DFT results

| crystal | space group | system | method | remark | result | experimental value |
|---|---|---|---|---|---|---|
| CeNbO4 | I41/a | - | r2SCAN+U | - | calculated least direct gap 1.68 eV | CeNbO4 (monoclinic fergusonite, C2/c): band gap 3.25 eV (powder, 300 K, diffuse reflectance) |
| NaBeAlTe3 | Cc | (100)-oriented surface | r2SCAN+rVV10 | may be polar | surface energy 0.4 J/m2 | - |
| W2Cu | I4/mcm | - | DFT-r2SCAN | - | formation energy 0.4 eV/atom | - |
| KCuMgSnS4 | P31 | - | DFT-HSE06 | - | volume 24 Å³/atom | - |
| stannite-type Cu2ZnSiTe4 | - | - | DFT-HSE06 | - | calculated band gap 1.1 eV | band gap 1.47 eV (tetragonal) |
| MgIr5PtZnGa4 | Imm2 | - | DFT-r2SCAN | - | volume 14 Å³/atom | - |
| Li2SrCdAs2 | P-3m1 | - | r2SCAN+rVV10 | - | magnetic moment 0.0 μB/atom | - |
| LaCuO2 | P63/mmc | - | DFT-PBEsol | - | magnetic moment 0.0 μB/atom | - |
| Bi2GeO5 | Cmc21 | - | DFT-r2SCAN | - | formation energy -1.5 eV/atom | - |
| KSr3N8 | P4/mmm | - | r2SCAN+rVV10 | - | magnetic moment 0.1 μB/atom | - |
| ScHfOs2 | Fm-3m | - | DFT-r2SCAN | - | bulk modulus 210 GPa | - |
| Cs2CaMgF6 | Pm-3m | - | r2SCAN+rVV10 | - | magnetic moment 0.0 μB/atom | - |